First-principles data

## Nb2MoS2Se4 [P3m1], -1.2% uniaxial strain along [11-20]
PBEsol+DMFT results
computed band gap Eg: 0.0 eV

## Cr3W3Ge2 [R32, No. 155], lattice fixed to that of V3Cr3Ge2
MS1 results
DOS near EF (about ±0.2 eV): 0.533 states/eV per atom

## In7Te10 [R32], -0.75% biaxial strain in the (0001) plane
r2SCAN results
volume per atom: 38 Å³ per atom
experimental value: unstrained In7Te10 (R32): volume = 35.52 Å³/atom (diffraction)

## LiFeF6 [R-3, No. 148]
vdW-DF-cx results
remark: doubtful
directionally averaged hole effective mass (harmonic mean): 6.293 m₀

## ordered RbI1.5Br0.5 [C2/m, No. 12]
TASK results
remark: doubtful
CBM effective mass: 1.76 m₀

## rock-salt yttrium(III) nitride [Fm-3m, No. 225], uniaxial strain ∥ [001]: +1.5%
HSE06 results
mass per unit volume: 5.825 g/cm³
⟨dNN⟩: 2.433 angstrom
minimum first-shell coordination distance d_min of N: 2.433 angstrom
d_max from N to its first coordination shell: 2.477 angstrom
average Poisson strain: -0.308 %
experimental value: unstrained YN (Fm-3m): density = 5.89 g/cm³ (X-ray density)

## La4Zn2Mg [R-3m]
PET-MAD-S 1.6 (machine-learned potential) results
remark: without LO-TO splitting
highest-frequency Γ mode without LO–TO splitting: 186 cm-1

## BeCdSi2As4 [I-4, No. 82]
PBEsol results
directionally averaged hole effective mass (harmonic mean): 0.192 m₀

## AgCd2InSe4 [Cm, No. 8]
PET-MAD-S 1.6 (machine-learned potential) results
volume per atom: 28 Å³ per atom

## CaLa2IrO6 [R-3, No. 148]
r2SCAN results
DOS near EF (about ±0.2 eV): 0.474 states/eV per atom
spin polarization ratio near the Fermi energy: -99.70 %
maximum site-projected spin moment: 0.541 μ_B

## Ca4Pd3Zn [Pmm2, No. 25]
PBEsol results
ΔHf: -0.5 eV per atom

## C4H10N2S4 [P2_1/c, No. 14], P = 2 GPa
rVV10 results
volume per atom: 11 Å³ per atom

## Ti3VC2P2 [P-3m1, No. 164], uniaxial strain ∥ [0001]: +3.6%
LDA results
DOS near EF (about ±0.4 eV): 0.462 states/eV per atom

## CrZn [P4/nmm, No. 129]
RPA@r²SCAN results
ΔHf: 0.1 eV per atom

## C4H5BrN2O [P-1, No. 2], P = 3 GPa
r²SCAN+D3(BJ) results
remark: doubtful
CBM effective mass: 2.27 m₀

## RaPb2P2 [P-3m1, No. 164]
SCAN0 results
computed direct band gap: 1.666 eV